NaInO2 (space group R-3m) by r2SCAN+rVV10 -> net spin moment 0.00 μB/atom
Sm3SbO7(011) (space group Cmcm) by r²SCAN -> surface energy σ 1.04 J m⁻²
PtSO4 (space group P42/m) by r²SCAN -> shear elastic modulus 18 GPa, E 46 GPa
CsYZnTe3 (space group Cmcm) by HSE06 -> computed smallest direct band-gap energy E_g,dir 2.14 eV
Bi2Ge2O7 (space group Fd-3m) by r²SCAN -> computed smallest direct band-gap energy E_g,dir 3.56 eV
VW6MnZn8Al16(001) (space group Pm), slab: large by RPBE -> energy of hydrogen adsorption with the revised Perdew–Burke–Ernzerhof (RPBE) functional -0.35 eV
CaBe15Se16 (space group P-3m1) by HSE06 -> volume per atom 15.9 A^3/atom
Pb6Sc7Hf8N12 (space group P-31m) by r²SCAN -> net spin moment 0.00 μB/atom
BaSnAs2 (space group I4/mcm) by HSE06 with spin-orbit coupling -> computed bandgap 0.13 eV
inverse spinel CdIn2S4 (space group Imma) by r²SCAN -> formation energy per atom -0.76 eV per atom
Mo3SClF23 (space group I4mm) by optB86b-vdW -> density ρ 2.58 g/cm^3, energy above the convex hull of competing phases 36 meV/atom
Be(BH4)F (space group Cmc21) by r2SCAN+rVV10 -> net spin moment 0.00 μB/atom
Zr5Ni2Pt3In3Sb2 (space group C2), neutral In vacancy by r²SCAN -> change in net magnetic moment per vacancy 0.00 Bohr magnetons
Tl8Ru8O27 (space group C2) by r2SCAN+U -> net spin moment 0.00 μB/atom
tetragonal NbO(PO4) by G₀W₀@r2SCAN -> computed G₀W₀ quasiparticle band gap 5.60 eV
La8Sc7HfO24 (space group P-1) by r²SCAN -> volume per atom 13.4 A^3/atom
BSe (space group C2/m) by HSE06+D3 -> net spin moment 0.00 μB/atom
Ca3SiBr2 (space group I4/mmm) by r2SCAN+rVV10 -> formation energy per atom -1.29 eV per atom
CdZn3Ga4Sb4Te4 (space group R3m) by r2SCAN+rVV10 -> shear elastic modulus 27 GPa, E 69 GPa
MgTiMo(PO4)3 (space group R3c) by r2SCAN+U+rVV10 (remark: the magnetic order is undecided) -> highest magnetic moment on any atom 1.65 Bohr magnetons, magnetic polarization J 0.16 T, energy by which FM order is favored over the best competing order 0.0 meV per magnetic atom
AgAu2TaSe4 (space group P-42m) by r2SCAN+rVV10 -> volume per atom 27.8 A^3/atom
Cs2AgVTeS3 (space group Cc), neutral Ag vacancy by r2SCAN+rVV10 -> change in net magnetic moment per vacancy 0.00 Bohr magnetons
MgAl2GeAs4 (space group I-42m), H at an interstitial site by the study of a defect (r2SCAN+rVV10, against HSE06's band edges) -> defect formation energy for a midgap Fermi level, minimized over the allowed atomic chemical potentials 1.81 eV
Th2GeSe (space group I41/amd) by r2SCAN+rVV10 -> density ρ 9.43 g/cm^3, energy above the convex hull of competing phases -7 meV/atom, atomisation energy per atom 6.27 eV per atom, density of states at the Fermi level 0.63 per eV per atom
CaCdW2O8 (space group C2/m) by an estimate of Ce³⁺'s light (r2SCAN+U ΔSCF and a learned potential's force constants) -> estimated Stokes shift for trivalent cerium 0.56 eV, predicted full width at half maximum of each of the two Ce³⁺ emission sub-bands at 300 K 308 meV
PbLu5Y6O18 (space group Pm), start: r²SCAN by GW (G₀W₀@r2SCAN) -> computed bandgap 2.38 eV
As2S3 (space group I213) by G0W0 with spin-orbit coupling -> computed bandgap 3.73 eV [expt.: As2S3 (amorphous, glass): band gap = 2.4 eV (approximate value)]
Y9Zr10N20 (space group R-3m) by r²SCAN -> formation energy per atom -1.92 eV per atom
CsTi3Bi4 (space group R-3m) by r2SCAN+rVV10 -> shear elastic modulus 14 GPa, E 39 GPa
ScCu2Al (space group Fm-3m), (331) surface by r²SCAN -> surface energy σ 1.66 J m⁻²
orthorhombic Cs2MoO4 by r2SCAN+U+rVV10 -> volume per atom 22.4 A^3/atom [expt.: volume = 23.15 Å³/atom (diffraction)]
Ba8Bi2O11 (space group P21/c) by r²SCAN -> density ρ 6.62 g/cm^3, energy above the convex hull of competing phases 53 meV/atom, atomisation energy per atom 4.91 eV per atom